| Formula | Symmetry | System | Theory | Remark | Result | experiment |
|---|---|---|---|---|---|---|
| rocksalt magnesium selenide | Fm3̄m | (001) slab, 10.9 Å thin film | LDA | - | electron affinity (EA) 3.59 eV | - |
| L12 PtAu₃ | - | - | r2SCAN | - | average DOS within approximately ±0.4 eV of the Fermi level 0.413 states/eV per atom; Voigt–Reuss–Hill shear modulus 19.57 GPa; E_VRH 56.67 GPa; ΔE_mix vs. Fm3̄m Pt and Fm3̄m Au 32.65 meV per atom; ν_VRH 0.447; speed of sound (longitudinal, polycrystalline) 3.268 km s⁻¹ | - |
| InGaAl₂Sb₄ | I4̄2m | - | LDA | - | electron effective mass m* 0.12 m_e | - |
| BiCu | P6₃/mmc | (112̄0) slab, 4.4 Å thin film | WC | - | specific surface energy 0.73 J/m² | - |
| Ti₃MoAl₈ | Imm2 | neutral aluminum monovacancy (site 7 of 8), simulation box of 24 atoms | r2SCAN | - | average DOS within approximately ±0.4 eV of the Fermi level 0.509 states/eV per atom | - |
| BaSr2CdFe2O6 | Cm | - | PBE | - | volume 15.2 Å³/atom | - |
| WMoS₂Se₂ | Pm | nanosheet, 1 layer thick | PBE+D3(BJ) | - | E_form -0.71 eV per atom | - |
| rock-salt SrO | Fm-3m | (001) surface, 15.6 Å film | HSE06 | - | theoretical minimum direct band gap 3.415 eV | SrO (Fm-3m): smallest direct gap = 5.79 eV (at X, at an unstated temperature, by optical measurements, on a single crystal) |
| CuInSeS | Cc | (010) surface, 11.9 Å film | PBEsol | - | valence band maximum below the vacuum level 5.06 eV | - |
| K₅AuP₂ | P6₃/mmc | - | revPBE | - | volume 34.9 Å³/atom | volume = 32.18 Å³/atom (diffraction) |
| InGaO₃ | R3m | - | MACE-MPA-0 (machine-learned potential) | - | C44 78.58 GPa; ν_VRH 0.315; speed of sound (longitudinal, polycrystalline) 6.203 km s⁻¹; vt (polycrystal) 3.224 km s⁻¹; θD^el 469.1 K | - |
| LiCaH₃ | Pm3̄m | - | PBEsol | - | Δn (ne − no) 0.000 | - |
| ordered InP₀.₅As₀.₅ | P1 | - | PBE | - | volume 28.0 Å³/atom | - |
| BaZrAl₄Si₃Ge | Pm | - | PBE | doubtful: the k-mesh, or the interpolation on it, may be too coarse | average DOS within approximately ±0.4 eV of the Fermi level 0.371 states/eV per atom | - |
| BN (boron nitride) | P6̄m2 | nanosheet, layer count 3 | SCAN | - | theoretical Eg 4.90 eV | BN (P-6m2): optical gap = 6.1 eV (film, 1 layer, 10 K, deep-UV reflectance and photoluminescence) |
| Al5P3As2 | Imm2 | (100) surface, 3.9 Å film | PBEsol | - | valence band maximum below the vacuum level 5.89 eV | - |
| TaNb3O8 | Cmmm | (010) surface, 10.5 Å film | SevenNet-l3i5 (machine-learned potential) | - | specific surface energy 0.91 J/m² | - |
| In₅GaN₆ | P3m1 | neutral nitrogen monovacancy (site 2 of 6), simulation box of 36 atoms | PBE | - | average outward displacement of the defect's nearest neighbors -0.065 Å; displacement d_max of the most displaced host atom 0.098 Å | - |
| ordered Mg₀.₂₅Cd₀.₇₅S | R3m | substitutional gold on the magnesium site, 1 out of 4 | PBE | doubtful: the moment doesn't fit the electron count, so bands are partly filled on this k-mesh | cell spin magnetic moment 0.815 Bohr magnetons; max. atomic spin moment ms 0.235 Bohr magnetons | - |
| Zr2Ta5C7 | C2/m | P substituting for C (site 3 of 4), 1 in 21 | r2SCAN | - | lattice constant a 5.583 Å; lattice parameter b 3.224 Å; c lattice constant 18.55 Å; mean dopant–neighbour distance over the 6 closest atoms 2.467 Å; atomic volume change ΔΩ/Ω0 2.317 % | - |
| W₂MoSi₆ | C222 | (001) slab, 6.6 Å thin film | PW91 | - | electron work function 4.34 eV | - |
| Hf₂SnS₆ | C2/m | nanosheet, layer count 2 | HSE06@PBE | - | valence band maximum below the vacuum level 7.13 eV | - |
| SnPtS₂Se₂ | P3m1 | substitutional chlorine on the sulfur site (site 2 of 2), 1 out of 8 | PET-OMat-S (machine-learned potential) | doubtful: it includes the strain energy of another functional's geometry | substitution energy -0.57 eV | - |
| Ge3N4 | I-43d | Hf substituting for Ge, 1 in 12 | SCAN | - | theoretical widest DOS gap near the Fermi level EF 2.073 eV; theoretical HOMO-LUMO gap 2.073 eV | - |